| formula | space group | functional | remark | result | experiment |
|---|---|---|---|---|---|
| NbFe4Pt | F-43m | r²SCAN | metallic, and in good metals electrons carry most of the heat | bulk/shear modulus ratio 2.02; longitudinal sound velocity 5.56 km s⁻¹; transverse speed of sound 3.04 km s⁻¹; average sound velocity 3.39 km s⁻¹; Debye temperature (ΘD) 427 K; minimum phonon thermal conductivity 1.2 W/mK | - |
| Sc2ZrP3 | Pnma | r²SCAN | - | interband imaginary permittivity ε″ at 3 eV 13; interband imaginary permittivity ε″ at 5 eV 9.7 | - |
| Na2CoGeO4 | Pmn21 | r2SCAN+U | - | average volume per atom 13.3 Å³ per atom | Na2CoGeO4 (Pc): volume = 13.38 Å³/atom (diffraction) |
| Sr3AlO | Pm-3m | r2SCAN+rVV10 | - | number of electrons in occupied 3p states per Al atom 3.5; band center ε_3p − EF of occupied Al states -0.75 eV; number of electrons in occupied 2p states per O atom 5.4; band center ε_2p − EF of occupied O states -4.06 eV | - |
| BaLa2Se3 | P-3m1 | r2SCAN+rVV10 | - | second-order elastic constant C11 102 GPa; second-order elastic constant C12 33.1 GPa; second-order elastic constant C13 49.0 GPa; second-order elastic constant C33 92.2 GPa; second-order elastic constant C44 51.2 GPa; second-order elastic constant C14 23.5 GPa | - |
| Ca2MnIr2 | C2/c | r²SCAN | - | plasma energy 2.29 eV; r.m.s. Fermi speed 2.36 ×10⁵ m/s; ρ0 × λ 27.3 ×10⁻¹⁶ Ω m²; min. plasma freq. 0.85 eV; highest plasma frequency ωp in any direction 2.94 eV; ρλ product along the best axis 18.4 ×10⁻¹⁶ Ω m² | - |
| LaBrCl2 | P21/m | r2SCAN+rVV10 | - | occupied Cl 3p band center relative to the valence band maximum -1.94 eV | - |
| Ti2Nb5Ru | Pbam | r²SCAN | - | reflectivity for light of wavelength 450 nm 56 %; reflectivity for light of wavelength 550 nm 60 %; reflectivity for light of wavelength 633 nm 60 %; reflectivity for light of wavelength 650 nm 61 % | - |
| V3Cr3Ga2 | Pmm2 | r²SCAN | - | slope of ln(magnetic moment) vs. ln(volume) 2.76 | - |
| Sc5Ir2Sn4 | Pbam | r²SCAN | - | average Bader volume per Sc atom 11.8 Å^3; average Bader volume per Ir atom 25.9 Å^3; average Bader volume per Sn atom 28.7 Å^3 | - |
| TiMo2CoP4 | P-3m1 | r²SCAN | - | number of electrons in occupied 3d states per Ti atom 3.1; band center ε_3d − EF of occupied Ti states -2.26 eV; number of electrons in occupied 4d states per Mo atom 5.4; band center ε_4d − EF of occupied Mo states -3.35 eV; number of electrons in occupied 3d states per Co atom 8.0; band center ε_3d − EF of occupied Co states -2.38 eV | - |
| C13H10CdCl2N6 | P-1 | r2SCAN+rVV10 | - | effective mass of electrons 2.60 m_0 | - |